First-principles data

lanthanum yttrium scandium phosphide LaY$_2$ScP$_4$ (P2/m, #10)
functional: PET-OMat-S (machine-learned potential)
volume: 23.1 Å³/atom

ThCr2Si2-type BaPd$_2$As$_2$ (I4/mmm, #139), at p = 3 GPa
functional: optPBE-vdW
volume: 21.2 Å³/atom

nickel palladium silicide NiPdSi$_2$ (Pmc2$_1$, #26)
functional: r2SCAN
volume: 13.3 Å³/atom

hafnium mononitride (P6$_3$/mmc, #194), ε_[0001] = -0.75%, uniaxial
functional: r2SCAN
volume: 11.6 Å³/atom
experimental value: unstrained HfN (Fm-3m): volume = 11.53 Å³/atom (diffraction)